At the r2SCAN level, AuSr4N2Cl in #10 shows a cell volume per atom of 23.7 Å³ per atom.

According to r2SCAN+rVV10, FeAgRb2Cl6 in #87 has a cell volume per atom of 25.4 Å³ per atom.

According to r2SCAN+D4, Bi2AuRhTh2 in #115 has a cell volume per atom of 27.6 Å³ per atom.

According to HSEsol, BiSrO2Br in #63 has a cell volume per atom of 20.4 Å³ per atom. Experiment gives BiSrO2Br (Cmcm) a volume of 20.88 Å³/atom (diffraction).

According to r2SCAN, W2NbTaB4 in #25 has a cell volume per atom of 10.8 Å³ per atom.

At the r2SCAN level, scheelite-type MoSrO4 in #88 shows a cell volume per atom of 14.6 Å³ per atom. Experimentally, it has a volume of 14.55 Å³/atom (diffraction).

According to PBE, NaVCl3 in P6322 has a cell volume per atom of 24.0 Å³ per atom.

At the r2SCAN level, Ce2Co15Al2 in R-3m shows a cell volume per atom of 13.0 Å³ per atom.

According to HSE06, LiPO3 in #15 has a cell volume per atom of 11.3 Å³ per atom. In experiments on LiPO3 (P21/c), the volume is 11.91 Å³/atom (diffraction).

According to r2SCAN, BePtC2N2 in #160 has a cell volume per atom of 10.6 Å³ per atom.

According to r2SCAN+rVV10, CoFe3O6 in R3 has a cell volume per atom of 9.5 Å³ per atom.

At the r2SCAN+D3 level, tetragonal CuI shows a cell volume per atom of 26.1 Å³ per atom. Experimentally, CuI (F-43m) has a volume of 27.74 Å³/atom (diffraction).

At the r2SCAN+rVV10 level, Bi2Ge7Te10 in Cm shows a cell volume per atom of 29.1 Å³ per atom.

At the r2SCAN level, NaGeB6P in Amm2 shows a cell volume per atom of 12.5 Å³ per atom.

At the r2SCAN level, Eu6Sn2NF in Fm-3m shows a cell volume per atom of 25.9 Å³ per atom.

At the r2SCAN+U level, NaNiInF6 in P321 shows a cell volume per atom of 12.7 Å³ per atom.